BaCdCl4 (I41/a) by r2SCAN+U ΔSCF, scaled to measurement → est. first 4f-to-5d transition energy of Ce(III) in absorption 3.82 eV
CaNa2P2O7 (P-1) by r2SCAN+U ΔSCF, scaled to measurement → est. first 4f-to-5d transition energy of Ce(III) in absorption 4.00 eV
CaAl2O4 (P4122) by r2SCAN+U ΔSCF, scaled to measurement → est. first 4f-to-5d transition energy of Ce(III) in absorption 2.44 eV
Ga6Sr5O14 (P2_1/c) by PBEsol ΔSCF, scaled to measurement → est. first 4f-to-5d transition energy of Ce(III) in absorption 3.29 eV
Al5Lu3O12 (Ia-3d) by r2SCAN+U ΔSCF, scaled to measurement → est. first 4f-to-5d transition energy of Ce(III) in absorption 2.77 eV
Lu2SrO4 (Pnma), site: Sr by r2SCAN+U ΔSCF, scaled to measurement → est. first 4f-to-5d transition energy of Ce(III) in absorption 3.00 eV
La2Sr2O5 (Cmce) by r2SCAN+U ΔSCF, scaled to measurement → est. first 4f-to-5d transition energy of Ce(III) in absorption 2.55 eV
LuAP (AlLuO3) by r2SCAN+U ΔSCF, scaled to measurement → est. first 4f-to-5d transition energy of Ce(III) in absorption 4.16 eV